DFT results

At the CHGNet 0.3.0 (machine-learned potential) level, LiTlCl2 (Cmcm) (-3% biaxial strain in the (010) plane) shows a volume of 26.3 Å³/atom.

At the PET-OMAD-S (machine-learned potential) level, Sc2CdSi2 (P4/mbm) shows a volume of 18.0 Å³/atom.

At the r2SCAN meta-GGA level, In2BP3 (I-4m2) (-1.5% biaxial strain in the (001) plane) shows a volume of 20.0 Å³/atom.

According to r2SCAN meta-GGA, YAu2Ge2 (I4/mmm) has a volume of 19.8 Å³/atom.

According to HSE06 hybrid DFT, LiAlS2 (lithium aluminum disulfide) (R-3m) has a volume of 19.3 Å³/atom.

According to PET-OMat-S+D3(BJ) (machine-learned potential), GaCl (gallium(I) chloride) (Cmcm) (remark: doubtful: it relaxed to a cell whose proportions differ from the given one's by over 8%) has a volume of 26.3 Å³/atom.

At the WC level, chalcopyrite copper gallium selenide shows a volume of 21.7 Å³/atom. Measurements on it find a volume of 21.76 Å³/atom (293 K, diffraction).

At the DFT (PBEsol) level, Sr3Mg2CoO6 (C2) shows a volume of 15.0 Å³/atom.

According to HSE06 hybrid DFT, PdSn2 (Fm-3m) has a volume of 22.5 Å³/atom. Measurements on PdSn2 (I41/acd) find a volume of 21.37 Å³/atom (diffraction).

At the TM level, NaRb2TlF6 (R-3) (-0.75% biaxial strain in the (0001) plane) shows a volume of 16.7 Å³/atom.

At the TPSSh level, CsAgH2I4 (I422) shows a volume of 35.4 Å³/atom.

At the r2SCAN+D3(BJ)-ATM level, KInCl3 (R3) shows a volume of 31.0 Å³/atom.

According to rVV10+U, ordered LiAlS0.5Se1.5 (C2) has a volume of 22.6 Å³/atom.

According to PET-MAD-S 1.6 (machine-learned potential), ordered BaMg0.5Cd0.5ZnSe3 (C2/m) (-1.6% biaxial strain in the (010) plane) has a volume of 25.2 Å³/atom.

At the r2SCAN+D3(BJ) level, FrPtH2 (Cmcm) shows a volume of 22.5 Å³/atom.

At the r2SCAN meta-GGA level, Sr2CuZn (R3m) shows a volume of 32.8 Å³/atom.

At the MACE-MPA-0 (machine-learned potential) level, CdMn2TiO6 (R3) shows a volume of 11.4 Å³/atom.

According to DFT-LDA, vulcanite copper(II) telluride (Pmmn) has a volume of 21.3 Å³/atom. Experimentally, it has a volume of 21.37 Å³/atom (diffraction).

According to r2SCAN+D4, Mg4CuZn (I422) has a volume of 18.4 Å³/atom.

At the DFT-LDA level, AlGaZnO4 (R3m) shows a volume of 10.0 Å³/atom.

At the GFN1-xTB (tight binding) level, NbWS4 (P2/m) shows a volume of 16.3 Å³/atom.

At the DFT (PBEsol) level, HgTaPd (P4/nmm) shows a volume of 17.7 Å³/atom.

According to rMS-RPBEl, HfAu4Ga (Cmmm) has a volume of 17.4 Å³/atom.

According to PET-OMat-S (machine-learned potential), NaCl-type strontia (+1.5% uniaxial strain along [001]) has a volume of 17.8 Å³/atom. Measurements on unstrained SrO (Fm-3m) find a volume of 17.01 Å³/atom (diffraction).